DFT results

At the rev-vdW-DF2 level, alpha-B4Na2O7 shows a lattice constant a of 6.546 Å, a lattice constant b of 8.614 Å, a lattice constant c of 10.494 Å, a cell angle α of 93.32 degrees, a cell angle β of 94.86 degrees and a cell angle γ of 90.66 degrees.

According to BEEF-vdW, Br3In (#12) has a theoretical band gap of 2.34 eV.

According to HSEsol, clathrate-I Au3Ba4Ge20 has an energy of formation of -0.36 eV per atom.

At the r2SCAN+D3 level, spinel-type C4CdK2N4 shows an elastic constant C33 of 22.1 GPa, an elastic constant C44 of 2.1 GPa and an elastic constant C66 of 2.1 GPa.

As measured, MnPd (Pm-3m) has a volume of 15.63 Å³/atom (diffraction). According to r2SCAN+D3, MnPd (#221) has a volume of 14.4 Å³ per atom.

Experimentally, CaFeO6Si2 (C2/c) has a formation enthalpy of -2839 kJ/mol (clinohedenbergite, 298 K, assessed, adjusted to phase-equilibrium data). At the revPBE level, CaFeO6Si2 hedenbergite shows an energy of formation of -2.35 eV per atom.

At the r²SCAN level, hexagonal La2O2S (#164) shows a cohesive energy of 6.76 eV per atom.

At the r2SCAN+rVV10 level, rock-salt LaTe (Fm-3m) shows a cohesive energy of 5.21 eV per atom.

At the r2SCANh level, LiPZn (#216) shows an energy of formation of -0.68 eV per atom.

In experiments on Mg4Nb2O9 (P-3c1), the volume is 10.79 Å³/atom (diffraction). At the B3LYP level, Mg4Nb2O9 (P-3c1) shows a volume of 10.9 Å³ per atom.

According to optB86b-vdW, eitelite C2MgNa2O6 has an isotropic shear modulus of 39.2 GPa, an isotropic Young's modulus of 99.8 GPa, an isotropic Poisson's ratio of 0.273, an elastic constant C11 of 178 GPa, an elastic constant C12 of 47.3 GPa and an elastic constant C13 of 33.3 GPa.

At the r²SCAN level, Be12Ti (#139) shows a net moment of 0.00 μB per atom.

Experiment gives AgAuTe4 (P2/c) a bulk modulus of 41.1 GPa (low-pressure monoclinic P2/c, single crystal, 300 K, high-pressure XRD). At the r2SCANh, Reuss's bound, as under hydrostatic pressure level, AgAuTe4 (#13) shows a bulk modulus of 30 GPa.

At the vdW-DF-cx level, La2O7Ti2 (#4) shows an energy of formation of -3.50 eV per atom.

At the HSEsol level, Ho-211 (BaCuHo2O5) (remark: 4f levels left out) shows a theoretical least direct gap of 3.69 eV.

According to B3LYP, geikielite (MgTiO3) (R-3) has an isotropic shear modulus of 91.1 GPa, an isotropic Young's modulus of 232 GPa, an isotropic Poisson's ratio of 0.274, an elastic constant C11 of 338 GPa, an elastic constant C12 of 138 GPa and an elastic constant C13 of 82.2 GPa.